Calculations on NbVB4 [Immm] with GGA-PBEsol yield an enthalpy of formation of -0.76 eV per atom.
With HSE, we obtain for tetragonal lanthanum orthoniobate [I41/amd] a computed energy gap of 5.74 eV. Experiment gives LaNbO4 (monoclinic fergusonite, C2/c) a band gap of 4.35 eV (powder, UV-vis diffuse reflectance).